DFT results

Y4In2O (I4/mmm), neutral O vacancy, 35-atom cell; hybrid DFT (HSE06); D(E) averaged from about 0.4 eV below to about 0.4 eV above E_F 0.329 states/eV per atom
Ga₇NP₃As₃ (Cm); mBEEF; calculated energy gap between occupied and unoccupied states 0.000 eV
stibnite-type Bi₂S₃; TPSS (remark: doubtful: it includes the strain energy of another functional's geometry); formation energy -0.40 eV per atom; vs experiment: formation enthalpy = -143 kJ/mol (298 K)
Co₂Pd₂Ni₃ (R3m), point defect Rh_Co (next to 6 Co, 3 Ni and 3 Pd), 12.5% Rh; DFT (r2SCAN); D(E) averaged from about 0.4 eV below to about 0.4 eV above E_F 1.038 states/eV per atom; DOS spin polarization near E_F -67.58 %; total spin magnetic moment of the cell 26.42 Bohr magnetons; max. atomic spin moment m_s 2.158 Bohr magnetons
Au₂AgZn₄ (0001) surface (R-3m), 13.8 Å film; DFT (PBEsol); D(E) averaged from about 0.2 eV below to about 0.2 eV above E_F 0.281 states/eV per atom
BaPdP (11-20) surface (P-6m2), 8.3 Å film; optB88-vdW; D(E) averaged from about 0.2 eV below to about 0.2 eV above E_F 0.661 states/eV per atom
RhF₃ (Fd-3m), neutral point defect V_Rh, 32-atom cell; DFT (r2SCAN); calculated largest energy gap near the Fermi level 0.719 eV; calculated energy gap between occupied and unoccupied states 0.000 eV
Sr2Zr2Sb2OF2 (I4/mmm); DFT (r2SCAN); D(E) averaged from about 0.2 eV below to about 0.2 eV above E_F 0.318 states/eV per atom
VCrRh10 (Cm); DFT (PBEsol); V/N 13.2 Å3/atom
Ti2GaC MAX phase (P63/mmc), Co substituting for Ga, 1 in 8; DFT (r2SCAN); D(E) averaged from about 0.4 eV below to about 0.4 eV above E_F 0.459 states/eV per atom; DOS spin polarization near E_F -1.54 %; total spin magnetic moment of the cell 1.1 Bohr magnetons; max. atomic spin moment m_s 1.888 Bohr magnetons
Zr₆RhSb₂ (P31m), point defect In_Sb, 1 in 6; hybrid DFT (HSE06); D(E) averaged from about 0.4 eV below to about 0.4 eV above E_F 0.647 states/eV per atom
Sr₂H₃B₅O₁₁ (C2), neutral point defect V_B (site 1 of 3), 42-atom cell, from the pure elements; DFT (PBEsol); formation enthalpy 11.04 eV
Gd₂Si₂O₇ (C2/m); hybrid DFT (HSE06); calculated largest energy gap near the Fermi level 6.355 eV; calculated energy gap between occupied and unoccupied states 6.355 eV; max. atomic spin moment m_s 6.928 Bohr magnetons
Os₂B₃ (P6₃/mmc); DFT (PBEsol); calculated bandgap energy 0.00 eV
LiSnBr₃ (11-20) surface (R3c), 3.6 Å film; HISS; calculated bandgap energy 4.59 eV
Au₄In₇Bi (P-43m); WC; D(E) averaged from about 0.4 eV below to about 0.4 eV above E_F 0.348 states/eV per atom
Sr2PbGe2 (Cmmm); MACE-MPA-0 (machine-learned potential); formation energy -0.52 eV per atom
Al₃PAsSb (P3m1), point defect Si_Sb, under +2.4% of biaxial strain in the (0001) plane (on the ordered crystal's own axes), 1 in 4; DFT (PBEsol); length of lattice vector a 4.175 Å; unit-cell parameter c 9.852 Å; average distance from the dopant site to its 4 nearest neighbors 2.454 Å; volume change per atom -0.462 %
AgP₂BiSe₆ (R-3); rev-vdW-DF2; V/N 25.7 Å3/atom; vs experiment: volume = 25.30 Å³/atom (293 K, diffraction)
Zr₃AlN, (110) slab, about 10 Å thick, with In for the outermost Al; DFT (LDA); E_vac − E_F 3.04 eV
Ge₇S₂SeTe₄ (Cm), neutral point defect V_S (site 1 of 2), 42-atom cell, from the pure elements; PET-MAD-S 1.6 (machine-learned potential); formation enthalpy 2.16 eV
LiNiPO4 (Cmcm), Sb substituting for P, 1 in 6; LDA+U; total spin magnetic moment of the cell 12 Bohr magnetons; max. atomic spin moment m_s 1.733 Bohr magnetons
Ni₆GeTe₂ (I4mm), point defect Se_Te (8-fold site), 1 in 8; DFT (PBEsol); ΔE_sub -0.11 eV
ScCuIn (P-62m); DFT (r2SCAN); V/N 18.4 Å3/atom